cubic K2HgSe (Fm-3m) by PBEsol → effective mass of electrons 0.36 m0
tetragonal RuNi4Al5 (P4/mmm) by HSE06 → calculated bandgap energy 0.00 eV
Al6P3AsSb2 (P3m1) by mBEEF → V/N 23.6 Å^3/atom
zinc-blende beryllium monoxide by AFQMC → V/N 6.9 Å^3/atom; vs expt.: BeO (P63mc): volume = 6.90 Å³/atom (diffraction)
rhombohedral ordered CaS0.5Se0.5 (R-3m), -0.75% uniaxial deformation along [0001] by DD-PBE0 → calculated bandgap energy 3.37 eV
Cu3Au-type Ni3In, -1.2% uniaxial deformation along [001] by r2SCAN → N(E) within ~0.2 eV of EF 0.690 states/eV per atom, Fermi velocity averaged over the Fermi surface 2.950 10⁵ m/s, spin polarisation in the vicinity of the Fermi level -64.18 %, largest atomic spin magnetic moment 0.364 μ_B, total energy per atom referenced to zero strain 0.650 meV per atom, uniaxial stress (+ tensile, − compressive) -1.376 GPa
BaFeO3 (Pm-3m), -2.25% biaxial strain in the (001) plane, other dimensions held by PBEsol (remark: without LO-TO splitting) → highest Γ-point phonon frequency 500 cm^-1
monoclinic CoSn (P21/m) by AM05 → N(E) within ~0.2 eV of EF 1.030 states/eV per atom, Fermi velocity averaged over the Fermi surface 2.437 10⁵ m/s
γ-CsPbI3 (Pnma), +0.5% biaxial strain in the (001) plane by HSE06 (remark: without LO-TO splitting) → highest Γ-point phonon frequency 114 cm^-1
CsTlBr2 (R-3m) by r2SCAN → effective mass of electrons 0.47 m0
orthorhombic ordered W0.75Mo0.25Ta2 (Immm), P = 8 GPa by r2SCAN → V/N 16.6 Å^3/atom
hexagonal ZnTe (zinc telluride) (P6422), -2.4% uniaxial deformation along [1-100] by r2SCAN → mean ε_trans 0.641 %